formula; symmetry; functional; room-temperature resistivity [μΩ-cm]; measured
NiSi2; Fm-3m; DFT (PBEsol); 11; resistivity 50 μΩ cm (approximate)
TaNbC2; P-4m2; DFT (PBEsol); 21; -
trigonal Zr₂TiN₃; P-3m1; DFT (PBEsol); 17; -
NiRuAl2; P4/mmm; DFT (r2SCAN); 9; -
tetragonal LuAu₂; I4/mmm; DFT (PBEsol); 8; -
NaCl-type SnSb; -; DFT (PBEsol); 9; SnSb (alloy, R-3m): resistivity 28 μΩ cm (295 K, four-probe)
hexagonal InCu₂Sb; P-6m2; DFT (PBEsol); 7; -
AlHfC2; P-6m2; DFT (r2SCAN); 32; -